According to PBE, the (01-12) facet of CeZrOs4 (space group P-3m1) has a work function of 3.69 eV.

According to r2SCAN, CeCuPb (space group P63mc) has a formation energy of -0.48 eV/atom.

Experimentally, ZnAl2Se4 (I-4) has a band gap of 3.5 eV (single crystal, 298 K). At the an optimally tuned hybrid with spin-orbit coupling level, defect chalcopyrite ZnAl2Se4 shows a computed band gap of 3.92 eV.

At the r2SCAN+rVV10 level, the (0001) facet of Li2Cd3Cl8 (space group R-3m) (another cut) shows a surface energy of 0.10 J/m2.

According to r2SCAN+rVV10, PtSc3TeI2 (space group R3m) has a volume of 27.1 Å³/atom.

At the r2SCAN level, Li2Mg3F8 (space group C2/m) shows a mean surface energy of the equilibrium shape of 0.56 J/m², a share of the equilibrium shape on its main form of face of 46 %, a flatness of the equilibrium shape of 2, an elongation of the equilibrium shape of 1.03, a sphericity of the equilibrium shape of 0.82 and a formation energy of a 5 nm particle of -3.556 eV per atom.

According to HSE06, TlCu3O2 (space group R-3m) has a computed least direct gap of 1.50 eV.

According to r2SCAN, Ca2ZnTeO6 (space group P21/c) has a density of 5.21 g/cm³, an energy above competing phases of 35 meV/atom and a cohesive energy of 4.74 eV/atom.

At the PBE level, Sc3Re (space group Fm-3m) shows a computed band gap of 0.00 eV.

At the r2SCAN level, PrFe2P2 (space group I4/mmm) (remark: 4f moments left out) shows a net magnetic moment of 0.00 μB/atom.

At the HSE06 level, LiYS2 (space group R-3m) shows a computed band gap of 2.90 eV.

Experiment gives UGe3 (Pm-3m) a formation enthalpy of -25.5 kcal/mol, or -0.276 eV/atom (298 K). At the r2SCAN level, AuCu3-type UGe3 shows a formation energy of -0.32 eV/atom.

Measurements on NaNH2 (Fddd) find a volume of 11.79 Å³/atom (diffraction). According to r2SCAN, α-NaNH2 (space group Fddd) has a volume of 11.2 Å³/atom.

At the PBEsol level, K2VO2(PO4) (space group Cc) shows a formation energy of -2.36 eV/atom.

According to r2SCAN+U, AcCoO3 (space group Pm-3m) has a density of 9.18 g/cm³ and an energy above competing phases of 5 meV/atom.

According to r2SCAN, Hf2Pd (space group I4/mmm) has a density of 13.31 g/cm³, an energy above competing phases of -59 meV/atom, a cohesive energy of 6.12 eV/atom and a states at Fermi level of 0.58 per eV per atom.

According to PBEsol, HfO2: monoclinic HfO2 with 1 Si and 2 H added, and 1 Hf and 1 O removed, in charge state −2, structure c757c1 has an energy from the start of -1.32 eV.

At the r2SCAN+rVV10 level, RaAuAs (space group Cmcm) shows a net magnetic moment of 0.00 μB/atom.

In experiments on AgI (iodyrite, hexagonal, P63mc), the density is 5.684 g/cm³ (298 K, X-ray cell volume). In experiments on AgI (phase not stated), the cohesive energy is 2.3 eV per atom. At the r2SCAN+rVV10 level, AgI (space group P63/mmc) shows a density of 6.90 g/cm³ and a cohesive energy of 2.56 eV/atom.

At the r2SCAN, against HSE06's band edges level, interstitial H in Cs2AgRhF6 (space group Fm-3m) shows a defect's donor level, below the conduction-band bottom of 1.57 eV, a defect's acceptor level, above the valence-band top of 2.50 eV and a defect's deepest level, from the nearer band edge of 1.57 eV.

According to r2SCAN, Ni4SiP (space group P4/mmm) (remark: the magnetic order is undecided) has a largest atomic moment of 0.07 μB, a magnetisation of 0.04 T, a size of the spin polarisation at Fermi level of 2 % and a lead of parallel spins over the best other order of 0.0 meV per magnetic atom.

When K3BiO4 (P-1) is measured, the volume is 18.71 Å³/atom (diffraction). According to r2SCAN+rVV10, K3BiO4 (space group P2/c) has a volume of 16.9 Å³/atom.

At the r2SCAN level, Pr4O4Se3 (space group Amm2) shows a formation energy of -3.01 eV/atom.

According to r2SCAN broken-symmetry total energies, the NV⁻ defect with one side germanium atom in cubic SiC strained by (−2, −2, 0)% and containing 2.4% carbon-13 and 2% silicon-29 has a zero-spin state above the triplet of 0.20 eV.